With DFT-PBEsol, we obtain for ordered Zr0.5Ti0.5Re2 (space group P63mc) a longitudinal wave velocity of the polycrystalline aggregate of 4.990 km/s, an isotropic aggregate V_S of 2.199 km/s and a Debye characteristic temperature from elastic data of 290.3 K.
Calculations on Mn2TiCa2O8 (space group C2/m) with DFT-PBEsol yield a longitudinal wave velocity of the polycrystalline aggregate of 7.479 km/s, an isotropic aggregate V_S of 3.906 km/s and a Debye characteristic temperature from elastic data of 574.7 K.
Calculations on IrRhZnGe (space group F-43m) with PET-OMat-S (machine-learned potential) yield a longitudinal wave velocity of the polycrystalline aggregate of 4.451 km/s, an isotropic aggregate V_S of 1.893 km/s and a Debye characteristic temperature from elastic data of 263.7 K.
Calculations on WSi3C4 (space group P-43m) with DFT-PBEsol yield a longitudinal wave velocity of the polycrystalline aggregate of 7.646 km/s, an isotropic aggregate V_S of 4.147 km/s and a Debye characteristic temperature from elastic data of 615.6 K.
With optB88-vdW, we obtain for cubic perovskite strontium titanate a longitudinal wave velocity of the polycrystalline aggregate of 8.122 km/s, an isotropic aggregate V_S of 4.776 km/s and a Debye characteristic temperature from elastic data of 686.4 K. Measurements on it find a longitudinal speed of sound of 8.029 km/s (perovskite, 298 K, Hill average of single-crystal elastic constants, ultrasonic pulse), a transverse speed of sound of 4.77 km/s (perovskite, isotropic aggregate) and a Debye temperature of 515 K (from heat capacity below 9 K, on a single crystal).
With PET-OMat-S (machine-learned potential), we obtain for Al5InAs5P (space group Cm) a longitudinal wave velocity of the polycrystalline aggregate of 5.535 km/s, an isotropic aggregate V_S of 3.161 km/s and a Debye characteristic temperature from elastic data of 362.8 K.
Calculations on Ag2AlGaSe4 (space group I-4) with DFT (LDA) yield a longitudinal wave velocity of the polycrystalline aggregate of 4.127 km/s, an isotropic aggregate V_S of 1.918 km/s and a Debye characteristic temperature from elastic data of 224.1 K.
With PET-MAD-S 1.6+D3(BJ) (machine-learned potential), we obtain for ordered In0.5Ga0.5P0.25Sb0.25As0.5 (space group C2) a longitudinal wave velocity of the polycrystalline aggregate of 4.360 km/s, an isotropic aggregate V_S of 2.453 km/s and a Debye characteristic temperature from elastic data of 275.1 K.